Simulation summary

compound  space group  system  method  remark  result  measured
Mg2 S6 Sc1 Ta1  Fm-3m  -  PET-OMat-S (machine-learned potential)  without LO-TO splitting  maximum zone-center phonon frequency (no LO-TO splitting) 481 cm^-1  -
Al1 Ga2 N4 Y1  Pm  under uniaxial strain of +1.6% in the [100] direction  LDA  -  volume per atom 12.5 Å^3/atom  -
Al4Se3S  Pm  -  PBEsol+D3(BJ)  doubtful  electron band mass 0.45 m_e  -
B1 zirconium(III) nitride  -  biaxially strained by +2.4% in the (001) plane  PET-MAD-S 1.6 (machine-learned potential)  -  volume per atom 12.7 Å^3/atom  unstrained ZrN (Fm-3m): volume = 11.99 Å³/atom (diffraction)
GaSe (gallium monoselenide)  -  free-standing 2D crystal, biaxially strained in plane by +0.75%  r²SCAN  -  average nearest-neighbor distance 2.457 Å; vertical height h between the lowest and highest atoms 4.731 Å; min. Ga–1NN distance 2.441 Å; distance from gallium to the furthest atom in its first coordination sphere 2.472 Å  -
C1 Ge2 Si2 Ta1  P3m1  biaxially strained by -1.5% in the (0001) plane  rSCAN  -  near-Fermi-level density of states (DOS, window half-width ≈ 0.4 eV) 0.338 states/eV per atom  -
ordered LiTa0.5Nb0.5O3  C2  -  r²SCAN  doubtful  directionally averaged hole effective mass (harmonic mean) 1.465 m_e  -
ZrPtS2Se2  -  sheet  GGA-PBEsol  doubtful  conduction band minimum below the vacuum level 4.77 eV  -
AgInI2  -  sheet  HSE06@PBE  -  theoretical band gap E_g 2.76 eV  -
L10 PtFe  P4/mmm  biaxially strained by -4.5% in the (110) plane  MEAM (force field)  not the ground state  volume per atom 12.9 Å^3/atom  unstrained PtFe (P4/mmm): volume = 13.80 Å³/atom (diffraction)
Be1 Hf1 Si1  P6_3/mmc  -  r2SCAN+rVV10  doubtful: it includes the strain energy of another functional's geometry  formation energy -0.70 eV per atom  -
Ge2 Ni2 Y1  I4/mmm  -  vdW-DF-cx  -  near-Fermi-level density of states (DOS, window half-width ≈ 0.2 eV) 0.660 states/eV per atom  -